Simulation summary

Gd2O3 in P-3m1 (on the lattice of La2O3) was studied in MACE-MPA-0+D3(BJ) (machine-learned potential) (remark: without LO-TO splitting), where its highest optical phonon frequency at Γ equals 414 1/cm. As measured, unstrained Gd2O3 (Ia-3) has a highest zone-centre phonon of 569 cm⁻¹ (powder, Raman).

Within PBEsol, LaIr₃Ge₂ in P6/mmm, no. 191 ([1-100] axis strained uniaxially by -1.5%) is found to have a lowest optical phonon frequency at Γ (imaginary shown as negative) of 48.30 1/cm.

Ru₃Ni in P-6m2, no. 187 (biaxially strained by +2% in the (0001) plane) was studied in PBEsol, where its volume per atom equals 13.1 Å3/atom.

SrFCl in P6₃/mmc, no. 194 was studied in SevenNet-l3i5 (machine-learned potential), where its E_form equals -3.23 eV atom⁻¹.

InGa₂N₃ in Cm, no. 8 was studied in HSE06@PBE, where its calculated band gap equals 1.85 eV.

HfZr₂TiO₈ in Amm2, no. 38 (at 12 GPa) was studied in MACE-MPA-0 (machine-learned potential), where its volume per atom equals 10.6 Å3/atom.

Al8P7As in Pmm2 was studied in PBE (remark: without LO-TO splitting), where its highest optical phonon frequency at Γ equals 455 1/cm.

Within GLLB-SC, ScIn2GaN4 in Cm is found to have a conduction-band effective mass of 0.18 m₀.

YReSi in P4/nmm, no. 129 (in the YMnSi lattice) was studied in PBEsol, where its ⟨d_NN⟩ equals 2.631 Å and its average of the 4 shortest interatomic distances from the Re site equals 2.508 Å.

Within PET-OMat-S (machine-learned potential), B2 TaRu (remark: doubtful: the cell is unstable against strain in DFT) is found to have an elastic stiffness constant C11 of 218.1 GPa, an elastic stiffness constant C12 of 262.6 GPa and an elastic stiffness constant C44 of 59.56 GPa.

PtNi₃ in R-3m, no. 166 (spin-restricted) was studied in PBE (remark: doubtful), where its near-Fermi-level density of states (DOS, window half-width ≈ 0.4 eV) equals 1.983 states/eV per atom.

Zr2Ni2Ge3Si in Pm was studied in MACE-MPA-0 (machine-learned potential), where its bulk modulus B_0 equals 118 GPa.

Within MACE-MPA-0 (machine-learned potential), TiS2 in Fm-3m (at 4 GPa) is found to have a volume per atom of 17.0 Å3/atom. When TiS2 (C2/m) at ambient pressure is measured, the volume is 39.12 Å³/atom (diffraction).

PbSnSTe in R3m, no. 160 (biaxially strained by +1.2% in the (0001) plane) was studied in PBEsol, where its relative change in the (0001) interplanar spacing equals -1.300 %.

Within PBEsol, TiNbO₄ in I-4m2, no. 119 ([110] axis strained uniaxially by +1.6%) is found to have a net spin moment of 0.09 μB per atom.

Within r2SCAN, beta-silver(I) telluride in P2₁/c, no. 14 is found to have a smallest first-neighbour distance of tellurium of 2.870 Å and a longest center-to-vertex distance in the Te coordination polyhedron of 3.185 Å.